Crystal  Space group  System  observed  Functional  Remark  Result
TiN  Pm-3m  -  TiN (Fm-3m): volume = 9.49 Å³/atom (diffraction)  MACE-MPA-0 (machine-learned potential)  -  volume 11.7 Å³ per atom
CuAu-ordered CuInS2  P-4m2  Au substituting for In, 1 in 8  -  BLYP  doubtful  net spin moment of the cell 0.488 μB; largest spin moment on one atom 0.058 μB